Calculated properties

## InAgLaSr (space group F-43m)
LDA results
lowest optical phonon at the zone centre (negative if imaginary): 58.09 cm⁻¹

## IrAuO2 (space group P6_3/mmc)
PBEsol results
lowest optical phonon at the zone centre (negative if imaginary): 34.62 cm⁻¹

## nickel phosphorus triselenide (space group C2/m), +2.4% biaxial strain parallel to (001)
r²SCAN+rVV10 results
remark: not the ground state
lowest optical phonon at the zone centre (negative if imaginary): 76.24 cm⁻¹

## InK2CsCl6 (space group R3)
PBEsol results
remark: without LO-TO splitting
highest zone-center phonon frequency: 261 cm-1

## half-Heusler CoTiAs (space group F-43m)
AM05 results
mean electron effective mass: 2.73 m_e

## AgRh2La2 (space group P2/m), ε_biax = +2.4% in the (001) plane, all other strains zero
r²SCAN results
mean distance to the nearest neighbour: 2.823 Å
shortest distance from La to its first shell of neighbours: 2.920 Å
longest distance from La to its first shell of neighbours: 2.920 Å

## GaBNP (space group P3m1), pressurized to 2 GPa
GLLB-SC results
calculated band gap: 0.87 eV

## SnSi6C (space group Pm), -1.5% biaxial strain parallel to (100)
HSE06 results
volume: 18.0 Å³/atom

## Ag5Cu4 (space group I4/mmm)
r²SCAN+rVV10+SOC results
volume: 14.5 Å³/atom

## ScBr2I (space group P63/mmc)
r²SCAN results
formation energy: -1.41 eV/atom

## beta-brass (CuZn) (space group Pm-3m)
r²SCAN results
density of states within about 0.4 eV of the Fermi level: 0.229 states/eV per atom
highest zone-centre vibration of the computed cell: 234.1 cm⁻¹

## Zn2WTi3 (space group P4/mmm)
r²SCAN results
resistivity times mean free path, ρλ (along c): 36.93 10⁻¹⁶ Ω m²

## GaZnPO (space group Pca2_1)
HSE06 results
formation energy: -0.93 eV/atom

## Ti4TaCN4 (space group P3m1)
r²SCAN results
density: 7.188 g/cm³
mean distance to the nearest neighbour: 2.159 Å
lattice constant a: 2.928 Å
lattice constant c: 13.70 Å
mean distance from the Ti site to its 6 nearest neighbours: 2.174 Å

## ZnSe (space group P3m1), +3% biaxial strain in the (0001) plane
vdW-DF-cx results
volume: 24.4 Å³/atom
experiment: unstrained ZnSe (F-43m): volume = 22.76 Å³/atom (diffraction)

## GaCuZr (space group P-6m2)
rev-vdW-DF2 results
volume: 16.5 Å³/atom

## SnAuLa (space group P6_3mc), +1% biaxial strain parallel to (0001)
PBEsol results
remark: without LO-TO splitting
highest zone-center phonon frequency: 150 cm-1

## Bi2AlScO6 (space group Cm)
PBEsol results
hole mass (harmonic mean over directions): 3.066 m_e
highest zone-centre vibration of the computed cell: 591.8 cm⁻¹

## MoW3S4Se4 (space group P1)
rVV10 results
volume: 20.0 Å³/atom

## In4PAsSb2 (space group P3m1)
HSE06 results
volume: 30.9 Å³/atom

## AuPt2Mg3 (space group P4/mmm)
HSE06 results
formation energy: -0.84 eV/atom

## beta-HgS (space group F-43m)
PET-OMAD-S (machine-learned potential) results
volume: 25.3 Å³/atom
experiment: volume = 25.05 Å³/atom (diffraction)

## HfSiCSn (space group R3m)
r²SCAN results
remark: without LO-TO splitting
highest zone-center phonon frequency: 867 cm-1

## BiTaS4 (space group I41/a)
r²SCAN+D3(BJ)-ATM results
remark: without LO-TO splitting
highest zone-center phonon frequency: 436 cm-1